Compound	Space group	System	Theory	Volume per atom [Å3/atom]	measured
GeBi2Se2Te2	I-4m2	-	WC	31	-
GaSc5N6	#38	-	GGA-PBEsol	13	-
YScO3	#156	-	MACE-MPA-0+D3(BJ) (machine-learned potential)	12	-
Na3TaNb2O9	#164	+2% equibiaxial strain in (0001)	SevenNet-l3i5 (machine-learned potential)	13	-
8H-SiC	-	-	GGA-PBE	11	volume = 10.34 Å³/atom (8-layer polytype, diffraction)
dhcp Pd	#194	+2% equibiaxial strain in (0001)	GFN1-xTB (tight binding)	16	unstrained Pd (Fm-3m): volume = 14.75 Å³/atom (diffraction)
BaPbZr2O6	#63	-	r²SCAN	15	-
HfNb2CN2	P-3m1	-	r²SCAN	11	-
KLaZr2O6	I-42m	at 4.5 GPa	DFT-LDA	13	-
RbO	#71	-	r²SCAN	22	-
Ca2Ag2CTe	#187	-	GGA-PBEsol	22	-
rutile GeO2	P42/mnm	-	DFT-LDA	9	volume = 9.26 Å³/atom (diffraction)